First-principles data

* orthorhombic SrFe₂NAs (space group Cmcm, No. 63): HSE12s calculated band gap 0.00 eV
* Zr4FeGa (space group P4/mcc), (110) surface, 9.1 Å film: r2SCAN+rVV10 vacuum work function 3.23 eV
* tetragonal BaZrO₃ (space group I4/mcm, No. 140), C atom occupying an O lattice site (6-fold site), 16.7% C-doped: DFT (r2SCAN) (remark: doubtful) maximum atom-resolved spin moment 1.236 μ_B
* orthorhombic MnBiS₂Cl (space group Pnma, No. 62), neutral Cl vacancy, 40-atom supercell: hybrid DFT (HSE06) (remark: not the ground state; doubtful: the moment doesn't fit the electron count, so bands are partly filled on this k-mesh) calculated maximum bandgap in the neighbourhood of the Fermi energy 1.928 eV, calculated energy gap between occupied and unoccupied states 0.000 eV, total magnetic moment per cell 40 μ_B, maximum atom-resolved spin moment 4.546 μ_B
* Ge8S3Te5 (space group Cm), neutral Li interstitial, 32-atom cell, from the pure elements: DFT (LDA) (remark: doubtful: it includes the strain energy of another functional's geometry) formation energy E_f -0.56 eV
* Mg3Zn5S3O2SeTe2 (space group Pmm2): hybrid DFT (HSE06) (remark: doubtful) calculated band gap 0.26 eV
* zinc-blende BePo(110), 6.2 Å thick layer: LAK (remark: doubtful: it includes the strain energy of another functional's geometry) surface energy 0.36 J m-2
* Pb4SnS2Se3 (space group Cm): TM (remark: doubtful: the gap is so narrow that the bands may be inverted) hole eff. mass (directional harmonic avg.) 0.104 m_e
* monoclinic KCrO₂ (space group C2/m, No. 12), Sn atom occupying a Cr lattice site, substituted fraction x = 1/8: DFT (r2SCAN) lattice constant a 5.371 Å, cell parameter along the b axis 3.099 Å, cell parameter along the c axis 6.236 Å, average distance from the impurity site to the 6 nearest atoms 2.203 Å, ΔV/V (per-atom volumes) 3.635 %
* Mn2As (space group F-43m), (110) surface, 9.7 Å film: DFT (LDA) (remark: doubtful: it includes the strain energy of another functional's geometry) surface energy 2.23 J m-2
* monoclinic CsCaMnCl₆ (space group C2, No. 5), O atom occupying a Cl lattice site (site 1 of 3), substituted fraction x = 1/18: hybrid DFT (HSE06) calculated energy gap between occupied and unoccupied states 1.901 eV, total magnetic moment per cell 11 μ_B, maximum atom-resolved spin moment 3.853 μ_B
* CsAgPbF6 (space group P312): DD-r2SCANH calculated energy gap between occupied and unoccupied states 6.228 eV
* trigonal ordered GaTe₀.₅Se₀.₅ (space group P3m1, No. 156), freestanding sheet, thickness of 2 layers: PBEsol+D3(BJ) calculated direct band gap 0.985 eV; vs experiment: GaTe0.5Se0.5 (alloy, monoclinic, C2/m): band gap = 1.8 eV (nanostructure, photoluminescence)
* Ca2SnS4 (space group Pbam), (100) surface, 7.0 Å film: r2SCAN+D3(BJ) valence band maximum below the vacuum level 5.50 eV
* cubic Cu₃PSe₄ (space group P4̄3m, No. 215), neutral Se vacancy, 32-atom supercell: DFT (PBEsol) electronic density of states near the Fermi level (within about 0.4 eV) 0.328 states/eV per atom
* monoclinic In₃Ga₂AsSb₄(010) (space group Cm, No. 8), 8.9 Å thick layer: DFT (r2SCAN) valence band maximum below the vacuum level 4.85 eV
* ZrAuAl2 (space group Cmcm): AM05 (remark: doubtful: it includes the strain energy of another functional's geometry) formation energy per atom -0.54 eV per atom
* ScTa2Ga4, (101) film, about 13 Å thick (on the ordered crystal's own axes), with In for the outermost Ga: DFT (r2SCAN) calculated band gap 0.00 eV
* W2RuNi2Si4 (space group P3m1), (11-20) surface, 5.9 Å film: hybrid DFT (HSE06) vacuum work function 4.62 eV
* orthorhombic Ti₂TaNbC₄ (space group Pmmm, No. 47): hybrid DFT (HSE06) electronic density of states near the Fermi level (within about 0.4 eV) 0.208 states/eV per atom
* cubic ScNiZn₃ (space group Pm3̄m, No. 221), neutral Zn self-interstitial, 30-atom supercell: DFT (PBEsol) electronic density of states near the Fermi level (within about 0.4 eV) 0.452 states/eV per atom
* orthorhombic CoNiSi₄ (space group Pmmn, No. 59): SevenNet-l3i5 (machine-learned potential) average volume per atom 13.0 Å³ per atom
* A15 Nb₃Au, Zr atom occupying a Nb lattice site, substituted fraction x = 1/24: vdW-DF3-opt1 electronic density of states near the Fermi level (within about 0.4 eV) 1.157 states/eV per atom
* monoclinic Mg₂Ag₄SnGeSe₈ (space group C2, No. 5): hybrid DFT (HSE06) hole eff. mass (directional harmonic avg.) 0.405 m_e, median photon energy of the optical transitions 5.553 eV